Computed values

formula; symmetry; case; observed; functional; remark; result
La-Ir-Pt compound La3IrPt; C2/m; -; -; PBEsol; -; theoretical E_gap 0.00 eV
Co7Pd3Ni2; Amm2; -; -; PBEsol; -; "average DOS within approximately ±0.4 eV of the Fermi level 0.992 states/eV per atom; spin polarization near the Fermi level -63.99 %; largest atomic spin magnetic moment 1.809 μ_B"
α-PbO2-type tin dioxide; -; substitutional Be impurity at the Sn site (Be_{Sn}), 1 in 8; SnO2 (Pbcn): band gap 3.74 eV (film, optical transmission); r2SCAN; -; "theoretical width of the largest electronic gap close to E_F 1.004 eV; theoretical ε(lowest unoccupied) − ε(highest occupied) 0.795 eV"
zircon-type lutetium orthovanadate; I41/amd; substitutional P impurity at the O site (P_{O}), 1 in 24; -; AK13; -; "net spin magnetic moment per cell 1 μ_B; largest atomic spin magnetic moment 0.413 μ_B"
Fe-Mn compound Fe2Mn; P-3m1; -; -; HSE06; doubtful; "average DOS within approximately ±0.4 eV of the Fermi level 0.332 states/eV per atom; spin polarization near the Fermi level -28.02 %; largest atomic spin magnetic moment 3.964 μ_B"
B5As3Sb2; C2; -; -; PET-MAD-S 1.6 (machine-learned potential); -; lowest Γ-point phonon frequency excluding acoustic modes (imaginary reported as negative) 155.8 cm⁻¹
Ni2FeTaO6 (nickel iron tantalum oxide); R3; substitutional P impurity at the O site (P_{O}) (site 1 of 2), 1 in 24; -; r2SCAN; -; "net spin magnetic moment per cell 19 μ_B; largest atomic spin magnetic moment 3.945 μ_B"
Nb-V-Ru compound Nb4VRu; P4/mmm; substitutional Cu impurity at the Ru site (Cu_{Ru}), 1 in 4; -; AM05; doubtful: it includes the strain energy of another functional's geometry; substitution energy E_sub 1.60 eV
Sc2CuSe (scandium copper selenide); Cmcm; (1 1 0) surface plane, 10.8 Å film; -; r2SCAN; -; "mean distance to the closest neighbouring atom 2.632 Å; separation of the film's two opposite outermost atomic planes 9.986 Å; minimum nearest-neighbour distance 2.551 Å"
Ag-Cu compound Ag3Cu; P63/mmc; (0001) surface plane, 9.1 Å film; -; WC; doubtful: it includes the strain energy of another functional's geometry; surface formation energy 1.23 J m⁻²
Ti3AsSe3; P63/m; (0001) surface, 3.5 Å film; -; PBEsol; -; surface formation energy 0.72 J m⁻²
yttrium hexaboride; Pm-3m; -; -; optB88-vdW; -; average DOS within approximately ±0.4 eV of the Fermi level 0.126 states/eV per atom